Calculated properties

Formula & Symmetry & System & lab value & Method & Remark & Result \\
\hline
orthorhombic ordered Mg0.5Zn0.5O & Pmc2_1, orthorhombic & - & Mg0.5Zn0.5O (alloy): band gap 4.5 eV (film, metastable solid solution) & GW (G0W0 from r2SCAN) & - & calculated electronic band gap 4.36 eV \\
cubic K2VMnF6 & Fm-3m, cubic & - & - & GGA-PBEsol & - & min. optical phonon freq. at Γ (imag. as negative) -49.77 cm⁻¹ \\
tetragonal calcium nickel nitride (CaNiN) & P4_2/mmc, tetragonal & - & - & GGA-PBEsol & - & electron-phonon resistivity at 300 K 4.1 micro-ohm cm \\
GaB4N3P2 & Imm2 & - & - & vdW-DF-cx & - & volume 9.4 A^3/atom \\
Ta2MoSi2 & P4/mbm & - & - & PBEsol+DMFT & - & largest local d moment surviving at long times in the paramagnet 0.153 μ_B; maximum instantaneous local moment of a d shell 1.737 μ_B; quasiparticle mass enhancement factor m*/mb 1.066 \\
Rb2Cu2TeSe & Amm2 & - & - & MACE-MPA-0 (machine-learned potential) & - & volume 36.4 A^3/atom \\
trigonal Nb2TiSiC4 & P3m1, trigonal & +0.8% uniaxial strain parallel to [11-20] & - & SevenNet-l3i5 (machine-learned potential) & without LO-TO splitting & maximum zone-center phonon frequency (no LO-TO splitting) 776 cm⁻¹ \\
rhombohedral ordered Al0.5Ga0.5N & R3m, rhombohedral & biaxial ε∥ = +1.6%, (0001) plane & - & r²SCAN & - & lattice parameter along the a axis 3.186 angstrom; cell parameter along the c axis 30.55 angstrom; mass per unit volume 4.629 g/cm³; mean NN distance 1.918 angstrom; shortest N–neighbor distance in the first coordination shell 1.886 angstrom; longest N bond length in the first coordination shell 1.962 angstrom \\
monoclinic ordered CaHf0.5Zr0.5Sb0.5P1.5 & Pm, monoclinic & biaxial ε∥ = +1%, (001) plane & - & vdW-DF3-opt2 & - & electronic DOS in a window of about ±0.2 eV centered on the Fermi energy 0.177 states/eV per atom \\
tetragonal WCu2Ag & P4/mmm, tetragonal & - & - & optB88-vdW & - & electronic DOS in a window of about ±0.2 eV centered on the Fermi energy 0.561 states/eV per atom; average Fermi velocity 4.660 10⁵ m/s \\
tetragonal Sr2H2BrI & P4mm, tetragonal & - & - & r²SCAN & - & min. optical phonon freq. at Γ (imag. as negative) 69.25 cm⁻¹; ⟨ε∞⟩ 3.777; static refractive index n(0) averaged over directions 1.943; optical birefringence (extraordinary minus ordinary) -0.006 \\
Li2SrPbAs2 & P-3m1 & - & - & GGA-PBEsol & - & min. optical phonon freq. at Γ (imag. as negative) 57.11 cm⁻¹; lowest photon energy hν with α ≥ 10 μm⁻¹ 1.102 eV; R at 589 nm 57.16 %; 589 nm refractive index 4.421; absorption index k at 589 nm 3.449; 193 nm refractive index 1.127 \\
MgCd2HgS2Se2 & Pm & - & - & r2SCAN+D4 & - & volume 26.2 A^3/atom \\
orthorhombic SrYPt2Zn & F222, orthorhombic & - & - & GGA-PBEsol & - & volume 22.3 A^3/atom \\
tetragonal InGe2NbO8 & I-4m2, tetragonal & - & - & LDA & - & formation energy -2.18 eV/atom \\
rhombohedral Al4C3 & R-3m & -1% uniaxial strain along [1-100] & - & PET-OMat-S (machine-learned potential) & - & strain energy Es 1.010 meV/atom; applied uniaxial stress (σ > 0 for tension) -2.753 GPa \\
monoclinic ordered ZnSe0.5S0.25Te0.25 & Pm, monoclinic & - & - & r2SCAN+rVV10 & - & volume 23.0 A^3/atom \\
C49 zirconium disilicide & - & +3% uniaxial strain parallel to [100] & - & r²SCAN & without LO-TO splitting & maximum zone-center phonon frequency (no LO-TO splitting) 442 cm⁻¹ \\
orthorhombic ordered In0.5Al0.5BP2 & Pmm2, orthorhombic & - & - & LDA & doubtful: the gap is so narrow that the bands may be inverted & hole effective mass (harmonic mean over directions) 0.386 m₀ \\
tetragonal YInSc2Te2 & P4mm, tetragonal & - & - & r2SCAN+rVV10 & doubtful: it includes the strain energy of another functional's geometry & formation energy -0.70 eV/atom \\
Ca4SeTe3 & Cmmm & - & - & GGA-PBEsol & - & static refractive index n(0) averaged over directions 2.585 \\
trigonal SrCa2As2 & P-3m1, trigonal & - & - & GGA-PBEsol & - & static dielectric constant 14.6 \\
rhombohedral Ba2CoGa & R3m, rhombohedral & - & - & GGA-PBEsol & - & min. optical phonon freq. at Γ (imag. as negative) 35.51 cm⁻¹ \\
rhombohedral LaAlO3 & R-3c & -1.6% uniaxial strain along [0001] & unstrained LaAlO3 (R-3c): band gap 5.6 eV (single crystal, optical measurement) & HISS & - & calculated electronic band gap 6.09 eV \\
orthorhombic Au2Cd & Immm, orthorhombic & - & - & PET-OMAD-S (machine-learned potential) & - & volume 17.7 A^3/atom \\
trigonal WSn2SSe5 & P3m1, trigonal & - & - & HSE06 & - & calculated electronic band gap 0.00 eV \\
Cd2Hg2ZnS5 & Imm2 & - & - & GGA-PBEsol & - & electron band mass 0.06 m₀ \\
In3GaAsSb3 & Pm & on the lattice of In3GaPSb3 & - & GGA-PBEsol & - & min. optical phonon freq. at Γ (imag. as negative) 24.14 cm⁻¹ \\
monoclinic Cu2CdSiO4 & C2/m, monoclinic & at the lattice parameters of Cu2ZnSiO4 & - & r²SCAN & - & min. optical phonon freq. at Γ (imag. as negative) 108.8 cm⁻¹; ⟨ε∞⟩ 5.555; static refractive index n(0) averaged over directions 2.357 \\
HfFe5 & F-43m & at 2.5 GPa & - & LDA & - & volume 11.8 A^3/atom \\
monoclinic Zn3Pt6CoNi2 & C2/m, monoclinic & - & - & MACE-MPA-0 (machine-learned potential) & - & formation energy -0.31 eV/atom \\
cubic La2RuPd & Fm-3m, cubic & - & - & vdW-DF & doubtful: it includes the strain energy of another functional's geometry & formation energy -0.51 eV/atom \\